First-principles data

Formula & Symmetry & Case & Method & Remark & Result & experimental value \\
\hline
As2CaY2 & P4/mbm, tetragonal & (100) facet, film 7.8 angstroms in thickness & r2SCAN & - & average distance from each atom to its closest neighbor 2.800 angstrom; geometric slab thickness excluding atomic radii 6.111 angstrom; shortest nearest-neighbor distance 2.775 angstrom & - \\
AsCoTe & P213, cubic & - & r2SCAN+rVV10 & - & E_form -0.2 eV per atom & - \\
M-YTaO4 & C2/c & Mo substituting for Ta, 12.5% Mo & HISS & doubtful & calculated widest band gap in the vicinity of the Fermi level 3.221 eV & undoped YTaO4 (C2/c): band gap 5.0 eV (transmittance) \\
β-copper(II) orthovanadate & - & - & HSE06 & not the ground state; doubtful & calculated widest band gap in the vicinity of the Fermi level 2.585 eV & Cu3V2O8 (phase not stated): band gap 2.0 eV (n-type, approximate) \\